DFT results

DFT (r2SCAN) predicts that the (110) surface of zinc-blende TiC (F-43m) (6.7 Å film) has an ionization energy of 3.85 eV.
HSE06@PBE gives the (0001) surface plane of rhombohedral indium oxide (9.8-Å-thick slab) an electron affinity of 4.98 eV. Experiment gives In2O3 (Ia-3) an electron affinity of 4.45 eV.
DFT-PBEsol gives a neutral missing Zn atom (next to 3 S and 1 Se) in HgSSeZn (P3m1) (relative to the pure elements, supercell of 32 atoms) a formation energy of 2.93 eV.
DFT-PBEsol gives the (100) surface plane of Co₃Pd₄ (C2/m) (15.7-Å-thick slab) a work function of 4.69 eV.
MACE-MPA-0+D3(BJ) (machine-learned potential) gives ordered Sc₀.₆In₀.₄N (C2/m) a shear modulus (Hill average) of 120.8 GPa, a Young's modulus (Hill average) of 299.2 GPa and a Poisson's ratio (Hill average) of 0.238.
DFT-PBEsol predicts that the (010) surface plane of GeN₂OSi (Cm) (6.0-Å-thick slab) has a surface energy of 1.94 J/m2.
DFT-PBE gives the (0001) surface plane of hcp gadolinium (5.8-Å-thick slab) (remark: doubtful) a density of states within about 0.2 eV of the Fermi level of 2.965 states/eV per atom and a spin polarisation near the Fermi level of -36.38 %.
rev-vdW-DF2 gives CrTaTe₄ (Pmn2₁) a formation energy of -0.22 eV/atom.
PET-OMat-S (machine-learned potential) gives neutral As on the P site in ordered AlP₀.₂₅As₀.₇₅ (Pmm2) (relative to the pure elements, supercell of 32 atoms) a formation energy of 0.28 eV.
MACE-MPA-0 (machine-learned potential) gives GeSi2O6 (C222) a volume of 14.8 Å³/atom.
DFT (r2SCAN) predicts that Hf₂MoO₁₀W (Cm) has a lattice constant a of 7.818 Å, a lattice constant b of 7.539 Å and a lattice constant c of 7.098 Å.
DFT-PBE gives a sheet of LiOH (P4/nmm) (2 layers) an electron affinity of 0.71 eV.
MACE-MPA-0 (machine-learned potential) gives Sr3ZrSn2O9 (Cmmm) a formation energy of -2.68 eV/atom.
SevenNet-l3i5 (machine-learned potential) predicts that the (110) surface plane of Al₂NiPt (P4/mmm) (6.3-Å-thick slab) has a surface energy of 1.34 J/m2.
DFT-PBE gives substitutional Pb in face-centered cubic aluminum (1.85% Pb substitution) a density of states within about 0.4 eV of the Fermi level of 0.373 states/eV per atom.
DFT-PBEsol gives FeB-type NiY (Pnma) a density of states within about 0.2 eV of the Fermi level of 0.749 states/eV per atom.
PBE+D3(BJ) gives a sheet of indium monotelluride (P6₃/mmc) (2-layer-thick film) a cleavage energy of 0.30 J/m2.
hybrid DFT (HSE06) gives a Pb substitutional on In in InO₃Sc (R3c) (1/8 substitution) a calculated gap between filled and empty levels of 1.053 eV, a net spin moment of the cell of 1 μB and a largest spin moment on one atom of 0.166 μB.
DFT (LDA) predicts that rutile magnesium fluoride has a calculated band gap of 6.75 eV. In the lab, it shows a band gap of 12.0 eV.
PET-OMAD-S (machine-learned potential) predicts that InN₄Sc₂Y (I4/mmm) has an elastic constant C44 of 117.1 GPa.
BLYP predicts that a Cu substitutional on Zn in GeNa₂O₄Zn (C2/m) (1/4 substitution) (remark: doubtful: it includes the strain energy of another functional's geometry) has a substitution energy of 2.14 eV.
RPBE predicts that the (110) surface plane of titanium orthosilicate (I4₁md) (4.4-Å-thick slab) has an electron affinity of 4.57 eV.
DFT (LDA) predicts that anatase-type zirconia has a calculated smallest direct gap of 4.152 eV. Experiment gives ZrO2 (monoclinic, P21/c) a smallest direct gap of 5.3 eV (electron energy loss spectroscopy).
DFT-PBE predicts that C₂TiW (R3̄m) has a lattice constant a of 3.069 Å, a lattice constant c of 15.12 Å, a density of 10.32 g/cm³, a mean distance to the nearest neighbour of 2.172 Å and a shortest distance between two atoms of 2.170 Å.